Simulation summary

Formula & Symmetry & Case & Theory & Volume [Å³/atom] & observed \\
\hline
tetragonal Sr2PbTiO6 & No. 123 & - & DFT-PBEsol & 13.4 & - \\
hexagonal Ba3VCr2O9 & No. 194 & - & PBE+U & 13.1 & - \\
LaPdGa6 & P4/mmm & -1.2% biaxial strain in the (110) plane & PET-OMAD-S (machine-learned potential) & 18.5 & - \\
monoclinic Sc5AlN6 & No. 12 & -2% isotropic strain within the (001) plane & SevenNet-0 (machine-learned potential) & 10.7 & - \\
tetragonal Sr3Hf2SnO9 & No. 123 & - & DFT-r2SCAN & 13.7 & - \\
orthorhombic InAl2N3 & No. 36 & uniaxial [001] strain of +0.75% & PET-OMat-S (machine-learned potential) & 12.3 & - \\
orthorhombic CoNiCu & No. 44 & - & EAM (force field) & 11.3 & - \\
orthorhombic TiGeSi & No. 22 & uniaxial [001] strain of -1.5% & PET-OMat-S (machine-learned potential) & 15.1 & - \\
GaAlSb2 & F-43m & - & DFT-PBE & 30.4 & - \\
β-Si3N4 & No. 176 & uniaxial [0001] strain of -0.5% & SevenNet-l3i5 (machine-learned potential) & 10.6 & unstrained Si3N4 (P63/m): volume 10.39 Å³/atom (150 K, diffraction) \\
orthorhombic PtPdBr8 & No. 44 & - & PET-MAD-S 1.6 (machine-learned potential) & 27.5 & - \\
orthorhombic AlBN2 & No. 25 & at a pressure of 6 GPa & rVV10 & 10.0 & - \\
tetragonal MgAl & No. 123 & - & DFT-PBEsol & 18.9 & - \\
MoSiC2 & Amm2 & Pm order with 67% unlike pairs & DFT-PBE & 11.9 & - \\
monoclinic Ge3Si3N8 & No. 9 & +0.75% isotropic strain within the (001) plane & DFT-PBE & 11.8 & - \\
tetragonal Ti2Ta2VN5 & No. 107 & - & PET-OMat-S (machine-learned potential) & 10.0 & - \\
gray tin (Sn) & - & - & MS2 & 34.6 & volume 34.19 Å³/atom (diffraction) \\
CaCu3Ti4O12 & Im-3 & +0.75% biaxial strain in the (001) plane & SevenNet-0 (machine-learned potential) & 10.5 & unstrained CaCu3Ti4O12 (Im-3): volume 10.15 Å³/atom (diffraction) \\
LuNbP2I2 & Pm & +1.5% biaxial strain in the (100) plane & MACE-MPA-0+D3(BJ) (machine-learned potential) & 28.8 & - \\
rhombohedral MnBi2Te4 & No. 166 & - & PET-OMat-S+D3(BJ) (machine-learned potential) & 30.6 & volume 31.69 Å³/atom (diffraction) \\
LaFeSi & P4/nmm & at 15 GPa & DFT-r2SCAN & 17.0 & - \\
InGaAlAs3 & P3m1 & - & DFT-PBE & 25.6 & - \\
trigonal Nb3Mo3C2N4 & No. 164 & - & DFT-r2SCAN & 10.7 & - \\
rhombohedral NaGaO2 & No. 166 & - & PET-OMat-S (machine-learned potential) & 10.7 & NaGaO2 (Pna21): volume 13.12 Å³/atom (diffraction) \\